{"formula": "C₂HfTa", "sg": "P4/mmm, no. 123", "case": "periodic 1/1 multilayer", "xc": "MACE-MPA-0 (machine-learned potential)", "formation energy [eV per atom]": -0.87}
{"formula": "Ca2MoWO8", "sg": "I-4", "xc": "r2SCAN", "remark": "doubtful: it includes the strain energy of another functional's geometry", "formation energy [eV per atom]": -2.83}
{"formula": "NbVSi", "sg": "P3m1", "xc": "PET-OMAD-S (machine-learned potential)", "formation energy [eV per atom]": 0.03}
{"formula": "scheelite-type KO₄Tc", "xc": "r2SCAN", "formation energy [eV per atom]": -1.92, "experimental value": "formation enthalpy = -1035.1 kJ/mol (298 K)"}
{"formula": "CHfW", "sg": "P3m1, no. 156", "xc": "PBE", "remark": "doubtful: it includes the strain energy of another functional's geometry", "formation energy [eV per atom]": -0.44}
{"formula": "InN₂Sc", "sg": "I4̄2d, no. 122", "xc": "PET-OMAD-S (machine-learned potential)", "formation energy [eV per atom]": -0.87}
{"formula": "MoAg2", "sg": "Immm", "xc": "r2SCAN", "formation energy [eV per atom]": 0.66}
{"formula": "Hf2VN3", "sg": "P-3m1", "xc": "PET-OMAD-S (machine-learned potential)", "formation energy [eV per atom]": -1.65}
{"formula": "AlCu₂Pt", "sg": "I4̄m2, no. 119", "xc": "LDA", "remark": "doubtful: it includes the strain energy of another functional's geometry", "formation energy [eV per atom]": -0.48}
{"formula": "rock-salt ScAs", "sg": "Fm-3m", "xc": "r2SCAN", "remark": "doubtful: it includes the strain energy of another functional's geometry", "formation energy [eV per atom]": -1.61, "experimental value": "formation enthalpy = -272.7 kJ/mol (NaCl type, 298 K)"}
{"formula": "BrNaO₃", "sg": "R3m, no. 160", "xc": "SevenNet-0 (machine-learned potential)", "formation energy [eV per atom]": -0.60, "experimental value": "BrNaO3 (P213): formation enthalpy = -343 kJ/mol"}
{"formula": "CdPbSe₂", "sg": "P4̄m2, no. 115", "xc": "WC", "formation energy [eV per atom]": -0.37}
{"formula": "wurtzite BP", "xc": "MS2", "formation energy [eV per atom]": -0.52, "experimental value": "BP (cubic, F-43m): formation enthalpy = -27.6 kcal/mol, or -0.598 eV/atom (298 K)"}
{"formula": "Ti4Al2CN", "sg": "P-3m1", "xc": "r2SCAN", "formation energy [eV per atom]": -1.06}
{"formula": "C₂SiW", "sg": "P4̄m2, no. 115", "xc": "MACE-MPA-0 (machine-learned potential)", "formation energy [eV per atom]": 0.23}
{"formula": "gamma-TiCu", "sg": "P4/nmm", "xc": "PET-OMat-S (machine-learned potential)", "formation energy [eV per atom]": -0.15, "experimental value": "formation enthalpy = -22.2 kJ/mol (powder, calorimetry)"}